First-principles data

- Al₂Os₂LaB [P4/mmm]: MACE-MPA-0 (machine-learned potential) (remark: without LO-TO splitting) highest Γ-point phonon frequency 495 cm⁻¹
- MnCr₂ [Cmcm], -1.6% (010) biaxial strain: r2SCAN+rVV10 electronic density of states near the Fermi level (within about 0.2 eV) 1.059 states/eV per atom, elastic strain energy 9.183 meV/atom, average in-plane stress (σ_xx + σ_yy)/2 (tensile > 0) -8.655 GPa
- TiNbRu [I4mm]: mBEEF electronic density of states near the Fermi level (within about 0.2 eV) 0.381 states/eV per atom, average band velocity magnitude at E_F 5.946 10⁵ m/s
- Pd₃Pt [Cmmm]: EAM (force field) (remark: without LO-TO splitting) highest Γ-point phonon frequency 227 cm⁻¹
- ordered In₀.₂₅Al₀.₇₅As₀.₅Sb₀.₅ [Pm]: hybrid DFT (HSE06) effective mass of electrons 0.17 m₀
- NbFeSb [F-43m]: DFT (r2SCAN) mean phonon thermal conductivity κ_ph at a temperature of 300 K 30.69 W/m-K, average lattice thermal conductivity of the isotopically pure crystal at 300 K 31.02 W/m-K [experiment: thermal conductivity = 17.3 W/(m K) (polycrystal, 99% dense, 295 K, less the electrons' part, laser flash)]
- CuAg [I4₁/amd]: MS1 (remark: doubtful: it includes the strain energy of another functional's geometry) E_form 0.11 eV/atom
- SrRh2As2 [I4/mmm]: hybrid DFT (HSE06) (remark: doubtful: it includes the strain energy of another functional's geometry) E_form -0.97 eV/atom
- In₄As₃Bi [Amm2]: GFN1-xTB (tight binding) atomic volume 31.4 Å3/atom
- TaScBa₂O₆ [Fm3̄m], with the lattice vectors of Ba₂FeTaO₆: DFT (r2SCAN) nearest-neighbor distance averaged over all atoms 2.167 angstrom, mean distance between the scandium site and the 6 closest atoms 2.080 angstrom
- PtY₂Te [R3̄m]: DFT-PBEsol E_form -1.26 eV/atom
- thortveitite-type cobalt(II) pyroarsenate, pressurized to 10 GPa: hybrid DFT (HSE06) atomic volume 11.1 Å3/atom [experiment: Co2As2O7 (P-1) at ambient pressure: volume = 11.81 Å³/atom (295 K, diffraction)]
- ordered Mg₀.₈Zn₀.₂S [I4̄m2]: DFT-PBEsol birefringence (n_e − n_o) -0.026
- Hf2TaMo3 [P4mm]: DFT (r2SCAN) E_form -0.08 eV/atom
- ordered BeGeP₁.₅Sb₀.₅ [C2]: WC orientationally averaged effective hole mass (harmonic average) 0.194 m₀
- Fe₄Mo [I4/m]: DFT (r2SCAN) (remark: doubtful; without LO-TO splitting) highest Γ-point phonon frequency 308 cm⁻¹
- LaLuSe3 [Pnma]: MACE-MPA-0 (machine-learned potential) (remark: without LO-TO splitting) highest Γ-point phonon frequency 196 cm⁻¹
- CuIrSc₂ [Fm3̄m]: MGGAC electronic density of states near the Fermi level (within about 0.2 eV) 0.528 states/eV per atom, average band velocity magnitude at E_F 5.064 10⁵ m/s
- SnZnCdSe₄ [I4̄], -1% (001) biaxial strain: hybrid DFT (HSE06) theoretical band gap 1.80 eV
- AuKCl₂ [P6₃/mmc]: HISS+SOC bulk modulus B_0 10 GPa
- InGaAl2Sb3As [Cm]: DFT-PBEsol empirically estimated Vickers hardness 4.395 GPa, longitudinal sound speed in the polycrystalline material 4.340 km/s, transverse sound velocity v_t of the polycrystalline aggregate 2.432 km/s, Debye temperature from elastic constants 263.4 K
- PbBaBO₃Br [P3]: DFT-PBEsol transverse sound velocity v_t of the polycrystalline aggregate 1.425 km/s, Debye temperature from elastic constants 168.8 K
- CaCuSb [P63/mmc]: DFT-PBEsol electronic density of states near the Fermi level (within about 0.2 eV) 0.168 states/eV per atom
- ordered Cs₀.₅Rb₀.₅Li₂As₀.₅P₀.₅ [Pmm2]: hybrid DFT (HSE06) theoretical density 2.911 g/cc, nearest-neighbor distance averaged over all atoms 2.756 angstrom, cell parameter a 4.407 angstrom, b lattice parameter 6.927 angstrom, lattice constant c 6.577 angstrom, average bond length from As to its 6 closest atoms 2.597 angstrom
- MoGeO2 [C2/m]: hybrid DFT (HSE06) bulk modulus B_0 159 GPa
- TaSi2 [Fddd]: hybrid DFT (HSE06) electronic density of states near the Fermi level (within about 0.4 eV) 0.195 states/eV per atom, highest Γ-point phonon frequency of the simulation cell 449.5 cm⁻¹
- MgBiSbF12 [P1], +3% biaxial strain in the (001) plane: r2SCAN+rVV10 elastic strain energy 4.291 meV/atom, average in-plane stress (σ_xx + σ_yy)/2 (tensile > 0) 1.661 GPa
- LiNbPtCd [F-43m]: DFT (LDA) effective mass of electrons 0.23 m₀
- SrMg₂O₃ [P3̄m1]: DFT (LDA) Debye temperature from elastic constants 630.7 K
- SnAg₂MgS₄ [I4̄]: r2SCAN+D3(BJ) orientationally averaged effective hole mass (harmonic average) 0.574 m₀
- MgSiN2 [R-3m]: SOGGA theoretical band gap 0.00 eV [experiment: MgSiN2 (wurtzite-type superstructure, orthorhombic, Pna21): band gap = 5.6 eV (powder, X-ray absorption and emission spectroscopy)]
- scandium sesquitelluride (Sc₂Te₃) [P2₁/m]: DFT (r2SCAN) frequency of the lowest Γ-point optical mode (negative values denote imaginary frequencies) 54.47 cm⁻¹, mean phonon thermal conductivity κ_ph at a temperature of 300 K 3.069 W/m-K, average lattice thermal conductivity of the isotopically pure crystal at 300 K 3.106 W/m-K